Calculated properties

DFT (PBEsol) predicts that Co6PdPtSi8 in R3, rhombohedral has an E_f of -0.6 eV/atom. vdW-DF-cx predicts that Pt2Al3 in P-3m1, trigonal (remark: doubtful: it includes the strain energy of another functional's geometry) has an E_f of -1.0 eV/atom. In the lab, Pt2Al3 (P-3m1) shows a formation enthalpy of -475 kJ/mol (quoted from the de Boer and Pretorius compilations). r2SCAN meta-GGA predicts that CdZnSe2 in Pmc21, orthorhombic (remark: doubtful: it includes the strain energy of another functional's geometry) has an E_f of -0.8 eV/atom. r2SCAN meta-GGA predicts that Al3SbAs2 in Cmc21, orthorhombic (remark: doubtful: it includes the strain energy of another functional's geometry) has an E_f of -0.5 eV/atom. PBE+D3(BJ) predicts that LaYO2I2 in Imma, orthorhombic has an E_f of -3.0 eV/atom. DFT (PBE) gives Sc2TaNbO8 in Cmmm, orthorhombic an E_f of -3.1 eV/atom. MACE-MPA-0 (machine-learned potential) gives Ba2SnTiO6 in P4/mmm, tetragonal an E_f of -2.8 eV/atom. PET-MAD-S 1.6 (machine-learned potential) gives Li5Zn in P-62m, hexagonal an E_f of -0.1 eV/atom. rev-vdW-DF2 predicts that a 2D sheet of NiSnO2Cl2 in Pmm2, orthorhombic (1 monolayer) has an E_f of -1.1 eV/atom. PBE+D3(BJ) predicts that Mg2SiSe6S in R3, rhombohedral has an E_f of -0.5 eV/atom. DFT-LDA gives Bi2SbAsSeTe5 in Pm, monoclinic (remark: doubtful: it includes the strain energy of another functional's geometry) an E_f of -0.1 eV/atom. PW91 gives NbPO5 in P4/nmm an E_f of -2.5 eV/atom.